r2SCAN+rVV10 with independent particles and HSE06's gap, where absorption reaches 1 per μm gives orthorhombic SiSe2 (space group No. 72) (based on the r²SCAN-rVV10 crystal structure) (remark: by direct transitions alone, 0.82 eV above the indirect gap) a theoretical optical gap of 3.45 eV. As measured, SiSe2 (phase not stated) has a band gap of 2.4 eV. PBE0 predicts that ZrGeTe4 (space group Cmc21) has a cell parameter a of 4.008 Å, a unit cell dimension b of 17.103 Å and a c-axis lattice parameter of 11.056 Å. As measured, it has a = 3.986, b = 15.95, c = 11.021 Å (orthorhombic layered, single crystal XRD, on the paper's own axes). HSE06 gives In(OH)3 (space group R-3) a theoretical direct gap E_g^dir of 4.77 eV. Experimentally, In(OH)3 (cubic, Im-3) has a band gap of 4.99 eV (powder, UV-vis diffuse reflectance). SCAN predicts that 2H-MoSe2 has a cell parameter a of 3.302 Å and a c-axis lattice parameter of 13.512 Å. Experimentally, MoSe2 (P63/mmc) has a = 3.289, c = 12.92 Å (2H, powder X-ray diffraction). revPBE+D3 gives Ti3GeC2 MAX phase an enthalpy of formation of -0.95 eV per atom. HSEsol gives 9R-BaRuO3 a spin magnetic moment of Ru of 1.15 Bohr magnetons. vdW-DF2 predicts that FeB-type MnB has a spin magnetic moment of Mn of 1.86 Bohr magnetons. LAK predicts that Cs2MgSn3Se8 (space group P212121) (on the r2SCAN+rVV10 structure) has a theoretical band gap of 1.96 eV. In experiments on Cs2MgSn3Se8 (P212121), the band gap is 1.92 eV (orthorhombic). AM05 gives beta-SrCN2 (space group R-3m) a V/N of 17.1 Å³ per atom. In the lab, it shows a volume of 17.12 Å³/atom (293 K, diffraction). r2SCAN+D4 gives Cd4P2I3 (space group No. 61) an enthalpy of formation of -0.46 eV per atom. r2SCAN0 gives tetragonal rutile SnO2 an enthalpy of formation of -1.86 eV per atom. In the lab, SnO2 (P42/mnm) shows a formation enthalpy of -580.7 kJ/mol (tetragonal, 298 K). PBE0 predicts that gamma-Ge3N4 (space group Fd-3m) (on the r2SCAN structure) has a theoretical direct gap E_g^dir of 4.22 eV.